With rVV10, we obtain for Pb2GeBr6 in R-3m an atomic volume of 33.5 Å3/atom.

With v2-sregTM, we obtain for MoW3S3Se5 in P3m1 (remark: doubtful: the gap is so narrow that the bands may be crossed or inverted) a theoretical smallest direct gap of 0.269 eV.

With AM05, we obtain for CuMoO4-III (-2% biaxial strain in the (001) plane) a theoretical energy band gap of 0.00 eV.

Calculations on CuAgAl2S2Te2 in C2 (P1 order with 50% unlike pairs) with HSE yield an energy per atom referenced to the P1-ordered phase with 67% unlike pairs of 20.45 meV atom⁻¹.

With r2SCAN+rVV10, we obtain for GeFBr in P21/m an atomic volume of 23.5 Å3/atom.

Calculations on BaLu2PdO5 in P4/mbm with SevenNet-0 (machine-learned potential) yield a bulk modulus K of 150 GPa.

With HSE, we obtain for Ba2HfSe4 in P21/m (+1.12% shear strain between [100] and [010]) an average electron effective mass of 0.61 m0.

Calculations on Mg3ZnSeTe3 in P3m1 with GGA-PBEsol yield a formation energy from the elements of -0.79 eV atom⁻¹.

With r2SCAN+D3(BJ), we obtain for TaPt3Se8 in C2/m (+1.6% uniaxial strain along [001]) an atomic volume of 22.2 Å3/atom.

Calculations on C6F6 in P21/c with HSE06+D3 yield a density of 2.072 g/cm3, a mean nearest-neighbour distance of 1.331 Å, a lattice constant a of 5.973 Å, a unit-cell edge length b of 4.780 Å, a length of lattice vector c of 10.56 Å and an interaxial angle β in the conventional cell of 98.54 deg. Experimentally, C6F6 (phase not stated) has a density of 2.7 g/cm³.

With rev-vdW-DF2, we obtain for CsSrCO3F in P-6m2 a theoretical energy band gap of 4.01 eV.

With LDA, we obtain for CoInNi4 in Pm a DOS within ~0.2 eV of EF of 1.309 states/eV per atom, a degree of spin polarisation around EF of -62.16 % and a maximum local spin moment of 1.481 Bohr magnetons.

With RPA@r2SCAN, we obtain for HfB12 in Fm-3m a formation energy from the elements of -0.18 eV atom⁻¹.

Calculations on C2N4O4Te3 in C2/c (+3% uniaxial strain along [100]) with rVV10 yield a strain-induced change in total energy of 1.579 meV atom⁻¹ and a uniaxial stress (tension positive) of 0.970 GPa.

Calculations on Ba3La6CoRu2 in P-31m with MACE-MPA-0 (machine-learned potential) yield an atomic volume of 38.4 Å3/atom.

Calculations on Cd2Hg2SeTe3 in P3m1 with GGA-PBEsol yield an elastic tensor component C44 of 11.31 GPa, a Poisson's ratio from the Hill-averaged bulk and shear moduli of 0.361, a vL (polycrystal) of 2.977 km s⁻¹, an isotropic aggregate VS of 1.387 km s⁻¹ and a Debye temperature derived from elastic moduli of 145.0 K.

With HSE, we obtain for BaBiSe2F in P4/nmm a theoretical energy band gap of 1.06 eV.

With optPBE-vdW, we obtain for NaAlTe2 in I-42d an elastic tensor component C13 of 20.95 GPa, an elastic tensor component C33 of 19.71 GPa, an elastic tensor component C44 of 13.02 GPa, a Poisson's ratio from the Hill-averaged bulk and shear moduli of 0.352, a vL (polycrystal) of 2.989 km s⁻¹ and an isotropic aggregate VS of 1.428 km s⁻¹.

Calculations on Ta2CrCu in P4/mmm with HISS yield a lowest optical-branch frequency at the BZ center (negative for an imaginary mode) of 97.29 cm^-1.

With r²SCAN, we obtain for CsGeO6Cl in P312 (-1.6% uniaxial strain along [11-20]) an atomic volume of 14.7 Å3/atom.

With WC, we obtain for SrTlO6I in P312 (-2% uniaxial strain along [1-100]) a theoretical energy band gap of 1.83 eV.

Calculations on W3S2Se2Te2 in P3m1 (at 1 GPa) with CAM-B3LYP yield a theoretical energy band gap of 3.40 eV.

Calculations on Ba5Hf4O13 in I4/mmm (-1% uniaxial strain along [001]) with CHGNet 0.3.0 (machine-learned potential) yield a strain-induced change in total energy of 0.874 meV atom⁻¹ and a uniaxial stress (tension positive) of -1.792 GPa.

Calculations on TiVCSi in P-3m1 (-2.4% uniaxial strain along [0001]) with r²SCAN yield a theoretical energy band gap of 0.00 eV.

Calculations on Ca2NiN2 in I4/mmm with GGA-PBEsol (remark: doubtful: it relaxed to a cell whose proportions differ from the given one's by over 8%) yield a theoretical energy band gap of 0.12 eV.

With r2SCAN+rVV10, we obtain for C6H2F4 in P21/c (at 4 GPa) an atomic volume of 9.0 Å3/atom. Experimentally, C6H2F4 (P21/c) at ambient pressure has a volume of 11.81 Å³/atom (173 K, diffraction).

Calculations on Nb3Co8Pt in P3m1 (at 3 GPa) with r²SCAN yield a lattice constant a of 4.731 Å, a length of lattice vector c of 7.767 Å, a density of 10.42 g/cm3, a mean nearest-neighbour distance of 2.474 Å, a shortest Pt–neighbor distance in the first coordination shell of 2.750 Å and a maximum first-shell bond length around platinum of 2.874 Å.

Calculations on Fr2PdH4 in I4/mmm with r2SCAN+rVV10 (remark: doubtful) yield a mh* (harmonic average over directions) of 5.050 m0.

With GAM, we obtain for GaAl3P4 in Pmm2 (+1.5% biaxial strain in the (100) plane) a strain-induced change in total energy of 4.977 meV atom⁻¹ and an average in-plane stress (tensile positive) of 2.665 GPa.

Calculations on TiWCo4Ag2 in P-4m2 with GGA-PBEsol yield an atomic volume of 12.8 Å3/atom.

Calculations on NaMnAsO4 in I-4 (spins parallel) with GGA-PBEsol yield a maximum local spin moment of 4.326 Bohr magnetons.

Calculations on Pd6CuAuIn2 in P-1 (+1.6% biaxial strain in the (001) plane) with PET-OMat-S (machine-learned potential) yield an atomic volume of 16.5 Å3/atom.